Relaxed structures from a DFT study of InGaZnO4 (R3m) with Se on 11.1% of the Ga sites (1.4×10²¹ cm⁻³); crystal with Ga and Zn in separate layers, periodic array of neutral dopants, at the undoped r2SCAN lattice

They can include metastable forms, forms that only their symmetry keeps from distorting, and reference structures, such as a clean host or a free molecule. Many lattices were held, and may come from another functional.

A doped cell (8 Ga, 9 In, 36 O, 1 Se and 9 Zn atoms), relaxed in r2SCAN on the undoped crystal's lattice:
63
Lattice="-4.966 8.6013 0 9.932 0 0 4.966 -0.9557 -8.5883" pbc="T T T"
Zn -0.018 7.638 -8.49
O 4.944 0.986 -8.064
O 11.604 1.001 -8.059
O 9.979 3.809 -8.058
O 8.137 6.617 -8.059
O 1.669 6.659 -8.07
O 8.286 0.959 -8.032
O 3.333 3.829 -8.041
O 6.608 3.813 -8.038
O 4.952 6.687 -8.034
O 0.102 7.702 -6.201
Ga 4.968 0.946 -6.074
Ga 8.277 0.953 -6.061
Ga 11.597 1.055 -6.051
O 3.324 1.935 -6.068
O 6.618 1.898 -6.078
O 9.933 1.909 -6.079
Ga 3.331 3.834 -6.065
Ga 6.602 3.79 -6.069
Ga 10.024 3.781 -6.057
O 8.353 4.558 -6.117
O 1.687 4.783 -6.079
O 4.963 4.781 -6.072
Se 7.883 6.477 -6.127
Ga 1.65 6.697 -6.07
Ga 4.923 6.691 -6.057
O 3.297 7.647 -6.083
O 6.468 7.821 -6.118
O 4.949 0.945 -4.117
O 1.653 0.965 -4.077
O 8.289 0.95 -4.109
O 0.027 3.813 -4.093
O 3.312 3.824 -4.107
O 6.622 3.824 -4.124
O -1.733 6.664 -4.053
O 1.646 6.685 -4.108
O 4.966 6.703 -4.104
In 6.614 1.905 -3.073
In 4.968 4.776 -3.059
In -0.02 7.637 -3.073
In 3.31 1.912 -3.036
In 9.935 1.904 -3.006
In 1.657 4.776 -3.039
In 8.278 4.758 -3.022
In 3.299 7.645 -3.033
In 6.589 7.657 -2.962
O 3.317 0 -1.977
O 6.601 0.004 -2.002
O 1.665 2.871 -1.968
O 4.97 2.861 -1.999
O 8.264 2.858 -2
O -0.003 5.739 -1.99
O 3.314 5.728 -1.989
O 6.607 5.71 -1.982
O 9.893 -0.008 -1.914
Zn 6.522 0.077 -0.06
Zn 3.297 0.001 -0.01
Zn -1.65 2.892 -0.038
Zn 1.65 2.85 -0.008
Zn 4.969 2.865 -0.036
Zn 3.33 5.616 -0.046
Zn -3.283 5.723 -0.027
Zn 0.01 5.745 -0.026

A doped cell (8 Ga, 9 In, 36 O, 1 Se and 9 Zn atoms, net moment 1 μB), relaxed in r2SCAN on the undoped crystal's lattice:
63
Lattice="-4.966 8.6013 0 9.932 0 0 4.966 -0.9557 -8.5883" pbc="T T T"
Zn 5.001 -0.92 -8.541
Zn 11.552 -0.92 -8.541
O 4.944 1.014 -8.073
O 11.609 1.014 -8.073
O 8.277 6.569 -8.071
O 1.674 6.669 -8.058
O 4.947 6.669 -8.058
O 8.277 0.96 -8.034
O 3.311 3.843 -8.036
O 6.603 3.815 -8.031
O 9.951 3.815 -8.031
O 0.149 7.788 -6.188
O 6.473 7.788 -6.188
Ga 8.277 0.946 -6.06
Ga 4.961 1.002 -6.062
Ga 11.593 1.002 -6.062
O 3.311 1.945 -6.068
O 6.622 1.9 -6.077
O 9.931 1.9 -6.077
Ga 3.311 3.848 -6.069
Ga 6.536 3.765 -6.06
Ga 10.017 3.765 -6.06
O 8.277 4.543 -6.09
O 1.665 4.798 -6.07
O 4.956 4.798 -6.07
Se 8.277 6.382 -6.126
Ga 1.663 6.719 -6.066
Ga 4.958 6.719 -6.066
O 3.311 7.648 -6.082
O 1.662 0.961 -4.092
O 4.959 0.961 -4.092
O 8.277 0.954 -4.105
O 0.006 3.818 -4.115
O 3.311 3.828 -4.118
O 6.615 3.818 -4.115
O 1.648 6.702 -4.104
O 4.974 6.702 -4.104
O -1.655 6.642 -4.043
In 1.652 4.779 -3.067
In 4.97 4.779 -3.067
In 3.311 1.916 -3.038
In 6.615 1.902 -3.029
In 9.939 1.902 -3.029
In 8.277 4.756 -2.993
In 0.007 7.648 -3.017
In 6.614 7.648 -3.017
In 3.311 7.652 -3.027
O 3.311 0 -1.981
O 1.661 2.878 -1.986
O 4.96 2.878 -1.986
O 8.277 2.859 -1.997
O 0.015 5.719 -1.981
O 3.311 5.721 -2.013
O 6.606 5.719 -1.981
O 6.629 -0.001 -1.944
O 9.924 -0.001 -1.944
Zn 3.311 5.596 -0.093
Zn 3.311 -0.002 -0.014
Zn -1.655 2.904 -0.034
Zn 1.653 2.856 -0.025
Zn 4.968 2.856 -0.025
Zn -0.002 5.739 -0.025
Zn 6.623 5.739 -0.025

A doped cell (8 Ga, 9 In, 36 O, 1 Se and 9 Zn atoms, net moment 1 μB), relaxed in r2SCAN on the undoped crystal's lattice:
63
Lattice="-4.966 8.6013 0 9.932 0 0 4.966 -0.9557 -8.5883" pbc="T T T"
Zn 8.275 4.777 -8.496
O 6.579 3.82 -8.064
O 9.971 3.821 -8.065
O 1.682 6.65 -8.062
O 4.937 6.649 -8.062
O 8.275 6.838 -8.072
O 4.963 0.976 -8.037
O 8.276 0.956 -8.028
O 11.587 0.975 -8.037
O 3.308 3.796 -8.037
O 8.276 4.645 -6.195
Ga 4.986 0.996 -6.064
Ga 8.277 0.958 -6.061
Ga 11.566 0.996 -6.064
O 3.31 1.914 -6.062
O 6.629 1.92 -6.071
O 9.924 1.92 -6.072
Ga 3.31 3.801 -6.058
Ga 6.625 3.821 -6.071
Ga 9.928 3.822 -6.071
O 1.671 4.75 -6.08
O 4.95 4.75 -6.078
Ga 1.735 6.628 -6.055
Ga 4.887 6.628 -6.054
Se 8.277 7.103 -6.145
O 3.311 7.644 -6.09
O 0.222 7.693 -6.121
O 6.4 7.692 -6.12
O 8.278 0.941 -4.113
O 1.657 0.953 -4.116
O 4.965 0.951 -4.116
O 0.014 3.842 -4.112
O 3.312 3.833 -4.09
O 6.61 3.841 -4.111
O 1.679 6.669 -4.087
O 4.948 6.67 -4.088
O -1.653 6.767 -4.061
In 6.624 1.926 -3.067
In 9.931 1.926 -3.067
In 8.278 4.791 -3.085
In 3.311 1.914 -3.048
In 1.665 4.781 -3.001
In 4.958 4.782 -3.002
In 3.313 7.638 -3.016
In 0.015 7.657 -3.013
In 6.61 7.657 -3.012
O 3.312 0.028 -1.973
O 6.623 0.018 -1.987
O 9.935 0.018 -1.987
O 1.652 2.856 -1.982
O 4.97 2.857 -1.983
O 8.277 2.874 -2.007
O -0.015 5.734 -1.998
O 6.636 5.736 -1.999
O 3.312 5.752 -1.907
Zn 0.111 0.05 -0.044
Zn 3.31 0.004 -0.015
Zn 6.508 0.05 -0.044
Zn 1.663 2.878 -0.017
Zn 4.957 2.879 -0.018
Zn 8.275 2.861 -0.045
Zn -0.027 5.707 -0.039
Zn 6.645 5.708 -0.04

A doped cell at another concentration (3 Ga, 4 In, 16 O, 1 Se and 4 Zn atoms), relaxed in r2SCAN on the undoped crystal's lattice:
28
Lattice="-3.3106 5.7342 0 6.6213 0 0 0 -3.8228 -8.5883" pbc="T T T"
Zn 3.251 1.877 -8.506
O -0.009 -1.918 -8.06
O 3.372 -1.876 -8.083
O 1.501 0.866 -8.062
O -1.665 0.951 -8.06
Ga 0.003 -1.959 -6.069
O 1.735 -1.15 -6.131
O 5.013 -0.928 -6.085
Se 1.232 0.712 -6.138
Ga -1.695 0.982 -6.069
O 3.334 1.925 -6.147
O -0.129 2.078 -6.131
Ga 3.419 -1.849 -6.039
O 4.968 0.952 -4.114
O 0.023 3.836 -4.071
O 3.308 3.827 -4.114
O 1.563 0.902 -4.039
In 3.287 1.898 -3.108
In 1.635 -0.978 -2.988
In 4.964 -0.957 -3.023
In -0.03 1.905 -2.988
O 3.297 0.016 -1.998
O 1.662 2.847 -1.998
O -1.684 2.851 -1.999
O -0.049 -0.028 -1.908
Zn 3.217 0.077 -0.063
Zn 1.675 2.747 -0.063
Zn -1.619 2.888 -0.042

A doped cell at another concentration (Ga3In4Zn4SeO16, net moment 1 μB), relaxed in r2SCAN on the undoped crystal's lattice:
{"group": "R3m", "cell": {"a": 6.621, "c": 25.765}, "sites": [["Ga", "9b", 0.0043, 0.5021, 0.0681], ["In", "3a", 0, 0, 0.2833], ["In", "9b", 0.0015, 0.5008, 0.2838], ["O", "3a", 0, 0, 0.147], ["O", "3a", 0, 0, 0.4022], ["O", "3a", 0, 0, 0.5774], ["O", "3a", 0, 0, 0.9901], ["O", "9b", 0.0005, 0.5003, 0.5762], ["O", "9b", 0.0033, 0.5017, 0.9919], ["O", "9b", 0.0057, 0.5029, 0.1461], ["O", "9b", 0.0295, 0.5148, 0.4042], ["Se", "3a", 0, 0, 0.0709], ["Zn", "3a", 0, 0, 0.5015], ["Zn", "9b", 0.0108, 0.5054, 0.5004]]}

A doped cell at another concentration (3 Ga, 4 In, 16 O, 1 Se and 4 Zn atoms, net moment 1 μB), relaxed in r2SCAN on the undoped crystal's lattice:
28
Lattice="-3.3106 5.7342 0 6.6213 0 0 0 -3.8228 -8.5883" pbc="T T T"
Zn 3.271 1.889 -8.507
O -0.008 -1.907 -8.064
O 3.374 -1.875 -8.072
O -1.655 0.947 -8.064
O 1.517 0.876 -8.065
O 3.372 1.947 -6.16
Ga 0.005 -1.95 -6.067
O 1.728 -1.139 -6.137
O 5.016 -0.927 -6.081
Se 1.285 0.742 -6.149
Ga -1.687 0.979 -6.067
O -0.122 2.066 -6.137
Ga 3.414 -1.852 -6.037
O 4.972 0.951 -4.112
O 0.022 3.836 -4.079
O 3.31 3.83 -4.112
O 1.571 0.907 -4.022
In 3.289 1.899 -3.105
In 1.636 -0.974 -2.984
In 4.966 -0.956 -3.024
In -0.025 1.904 -2.984
O 3.303 0.014 -1.995
O -1.682 2.852 -2.002
O 1.664 2.854 -1.995
O -0.047 -0.027 -1.905
Zn 3.222 0.077 -0.062
Zn 1.677 2.752 -0.062
Zn -1.62 2.887 -0.046
